First-principles data

Task: estimate the r²SCAN result for SrMgIr2Si in P4/nmm, no. 129.
Answer: phonon energy below which half of the resistivity at 77 K lies 11 meV

Task: estimate the r²SCAN result for Sr2RhF7 in P2_1/c, no. 14.
Answer: rms displacement along one axis at 298 K (Sr) 0.100 Å, rms displacement along one axis at 298 K (Rh) 0.082 Å and rms displacement along one axis at 298 K (F) 0.119 Å

Task: estimate the r2SCAN+rVV10 result for SrCa5Te6 in C2/m, no. 12.
Answer: rms displacement along one axis at 0 K (Sr) 0.044 Å, rms displacement along one axis at 0 K (Ca) 0.055 Å and rms displacement along one axis at 0 K (Te) 0.040 Å

Task: estimate the r2SCAN + SOC result for electron transport in Ho2O2S in P-3m1, no. 164.
Answer: highest power factor over relaxation time (with a coefficient of at least 100 microvolt per K, 600 K) 20 ×10¹⁰ W/(m K² s)

Task: estimate the r2SCAN+rVV10 result for KYS2 in R-3m (at 600 K).
Answer: median free path (heat carriers) 10 nm, median speed (heat carriers) 2.6 km/s and median lifetime (heat carriers) 3.7 ps

Q: What does r2SCAN + SOC give for electrons in CuInTiS4 in Imma (remark: The undoped crystal's own electrons and holes change the coefficient by 10 μV/K or more up to 10¹⁹ per cm³ at 300 K, up to 10²⁰ at 600 K and up to 10²⁰ at 900 K, and the second set's often at heavier doping and lower temperature too. Those values, of which some even have their sign reversed, hang on the gap, and on giving electrons and holes the same relaxation time. r2SCAN can close a real gap. HSE06 gives these bands a gap of 0.58 eV)?
A: The Seebeck coefficient at 900 K (doping 1e+18 per cm³) is 13 μV/K, the Seebeck coefficient at 900 K (doping 1e+19 per cm³) is 6 μV/K, the Seebeck coefficient at 900 K (doping 1e+20 per cm³) is -56 μV/K and the Seebeck coefficient at 900 K (doping 1e+21 per cm³) is -94 μV/K.

Task: estimate the r2SCAN+rVV10 result for HgSbP in P3m1, no. 156.
Answer: rms displacement at 298 K (Hg, c) 0.119 Å, rms displacement at 298 K (Hg, perpendicular to c) 0.139 Å, rms displacement at 298 K (Sb, c) 0.130 Å, rms displacement at 298 K (Sb, perpendicular to c) 0.103 Å, rms displacement at 298 K (P, c) 0.131 Å and rms displacement at 298 K (P, perpendicular to c) 0.106 Å

Q: What does r2SCAN + SOC give for mobile holes (h⁺) in BaMgSe2 in Cmcm, no. 63?
A: The Seebeck coefficient at 300 K (doping 1e+18 per cm³) is 518 μV/K, the Seebeck coefficient at 300 K (doping 1e+19 per cm³) is 323 μV/K, the Seebeck coefficient at 300 K (doping 1e+20 per cm³) is 150 μV/K and the Seebeck coefficient at 300 K (doping 1e+21 per cm³) is 48 μV/K.

Task: estimate the r²SCAN result for InGeF7 in P2_1, no. 4.
Answer: vibrational free energy (50 K) 58 meV/atom, vibrational free energy (100 K) 56 meV/atom, vibrational free energy (200 K) 45 meV/atom, vibrational free energy (298 K) 26 meV/atom, vibrational free energy (600 K) -70 meV/atom and vibrational free energy (1000 K) -253 meV/atom

Task: estimate the r²SCAN result for Cu2HfTeSeS in C2/m (at 300 K).
Answer: frequency below which heat is carried in 100 nm grains (50%) 39 cm-1 and frequency below which heat is carried in 100 nm grains (90%) 91 cm-1

Q: What does r2SCAN + SOC give for mobile holes (h⁺) in SrYAgTe2S in Cmcm, no. 63 (remark: The undoped crystal's own electrons and holes change the coefficient by 10 μV/K or more up to 10¹⁸ per cm³ at 900 K, and the second set's often at heavier doping and lower temperature too. Those values hang on the gap, and on giving electrons and holes the same relaxation time. r2SCAN usually makes a gap too narrow. HSE06 gives these bands a gap of 1.39 eV)?
A: The Seebeck coefficient at 900 K (doping 1e+18 per cm³) is 612 μV/K, the Seebeck coefficient at 900 K (doping 1e+19 per cm³) is 426 μV/K, the Seebeck coefficient at 900 K (doping 1e+20 per cm³) is 236 μV/K and the Seebeck coefficient at 900 K (doping 1e+21 per cm³) is 83 μV/K.

Task: estimate the r²SCAN result for La2GeMoO8 in I-4.
Answer: formation energy -2.87 eV per atom

Task: estimate the r²SCAN result for AuAsF6 in Ia-3, no. 206 (remark: has imaginary modes).
Answer: electronic permittivity 2.73, refractive index 1.65, birefringence 0.000, reflectance below the gap 0.061, electronic polarisability 9.38 Å³ per formula unit and highest polar longitudinal frequency 707 cm-1

Task: estimate the r2SCAN+rVV10 and r2SCAN result for BaHgGeSe4 in Ama2, no. 40 (remark: signs depend on the cell's orientation).
Answer: piezoelectric stress coefficient (e15) -0.16 C/m², piezoelectric stress coefficient (e24) -0.13 C/m², piezoelectric stress coefficient (e31) -0.10 C/m², piezoelectric stress coefficient (e32) -0.18 C/m² and piezoelectric stress coefficient (e33) -0.16 C/m²

Q: What does r2SCAN+U and HSE06 give for CsFe(SeO4)2 in P-3m1 (remark: has imaginary modes)?
A: The electronic permittivity is 2.83, the refractive index is 1.68, the birefringence is 0.083, the reflectance below the gap is 0.065, the electronic polarisability is 19.6 Å³ per formula unit and the highest polar longitudinal frequency is 979 cm-1.

Task: estimate the r2SCAN+rVV10 result for GdFeO3-type BaZrS3.
Answer: highest phonon frequency 428 cm-1, mean phonon frequency 175 cm-1, Debye temperature of the mean phonon frequency 336 K, widest phonon gap 83 cm-1, zero point energy 32.6 meV/atom and isochoric specific heat at 298 K 0.357 J/(g K)

Q: What does r²SCAN give for La2O2(SeO4) in C2/c, no. 15?
A: The strongest infrared line is 281 cm-1, the strongest infrared line's intensity is 1291 km/mol, the total infrared intensity is 6134 km/mol and the highest polar longitudinal frequency is 915 cm-1.

Q: What does r²SCAN give for Mg2ScCr3Se8 in R-3m, no. 166?
A: The mean on site force constant (Mg) is 95 N/m, the mean on site force constant (Sc) is 126 N/m, the mean on site force constant (Cr) is 154 N/m and the mean on site force constant (Se) is 123 N/m.

Task: estimate the r2SCAN and r2SCAN+rVV10 result for KHgSbS3 in C2/c, no. 15.
Answer: static dielectric constant 14.0

Task: estimate the r²SCAN result for ZrNi4P2 in P42/mnm.
Answer: rms displacement along one axis at 0 K (Zr) 0.036 Å, rms displacement along one axis at 0 K (Ni) 0.040 Å and rms displacement along one axis at 0 K (P) 0.044 Å

Task: estimate the r²SCAN result for Cu6SnO8 in Fm-3m.
Answer: vibrational free energy (50 K) 65 meV/atom, vibrational free energy (100 K) 64 meV/atom, vibrational free energy (200 K) 55 meV/atom, vibrational free energy (298 K) 39 meV/atom, vibrational free energy (600 K) -47 meV/atom and vibrational free energy (1000 K) -217 meV/atom

Task: estimate the r2SCAN+U result for MnNb2O6 in Pbcn, no. 60 (T = 600 K).
Answer: lattice thermal conductivity within one 100 nm grain (a) 2.1 W/(m K), lattice thermal conductivity within one 100 nm grain (b) 2.2 W/(m K) and lattice thermal conductivity within one 100 nm grain (c) 3.5 W/(m K)

Task: estimate the r²SCAN result for VIrSn in F-43m (remark: signs depend on the cell's orientation).
Answer: ions' part of the Pockels coefficient (r41) -0.76 pm/V

Task: estimate the r2SCAN+rVV10 result for In2Se3 in R-3c, no. 167 (remark: without LO-TO splitting).
Answer: highest zone-center phonon frequency 216 cm⁻¹
In the lab, In2Se3 (3-layer polytype, R3m) shows a highest zone-centre phonon of 247.5 cm⁻¹ (powder, Raman).